First-principles data

| Crystal | Space group | System | Method | Bulk modulus B [GPa] | measured |
|---|---|---|---|---|---|
| W2MoO9 | Cmmm, no. 65 | - | PET-OMat-S (machine-learned potential) | 164 | - |
| TiSi (titanium monosilicide) | Cmmm, no. 65 | - | PET-MAD-S 1.6 (machine-learned potential) | 133 | - |
| ordered Ta0.5Nb0.5N | P3m1, no. 156 | - | MACE-MPA-0 (machine-learned potential) | 227 | - |
| ordered Mg0.5Zn0.5Se | Cm, no. 8 | - | MACE-MPA-0 (machine-learned potential) | 49 | - |
| LaCuNCl | R3m, no. 160 | - | PET-MAD-S 1.6 (machine-learned potential) | 63 | - |
| cubic mercury(II) fluoride | - | - | GGA-PBE | 86 | bulk modulus 94.4 GPa (powder, high-pressure X-ray diffraction) |
| AgSbS2 | R3m | - | r²SCAN | 62 | - |
| TiMoCo4 | F-43m, no. 216 | - | PET-OMat-S (machine-learned potential) | 196 | - |
| HfSiC2 | R3m | - | PET-OMAD-S (machine-learned potential) | 166 | - |
| SnTe2 (tin ditelluride) | P63mc, no. 186 | - | PBE+D3(BJ) | 48 | - |
| La3InO | Pm-3m | on the lattice of Pr3InO | GGA-PBEsol | 112 | - |
| TiCo2PtSi4 | Pm, no. 6 | - | PET-OMat-S (machine-learned potential) | 157 | - |